Ti2S2SeTe, sheet by HSE06 => calculated band gap 0.00 eV
ordered Si0.5Ge0.5 (P21/m, no. 11), under biaxial strain of -2% in the (001) plane by GFN1-xTB (tight binding) => lowest optical phonon at the zone centre (negative if imaginary) 64.70 cm⁻¹
lanthanum zinc titanate (Fm-3m, no. 225) by vdW-DF-C09 => calculated band gap 2.45 eV; vs measured: La2ZnTiO6 (P21/c): band gap = 3.9 eV (powder, diffuse reflectance)
VTaC2 (P-6m2, no. 187), under uniaxial strain of +2% in the [0001] direction by LDA => density of states within about 0.2 eV of the Fermi level 0.490 states/eV per atom, energy relative to the unstrained cell 4.188 meV/atom, uniaxial stress, positive in tension 6.769 GPa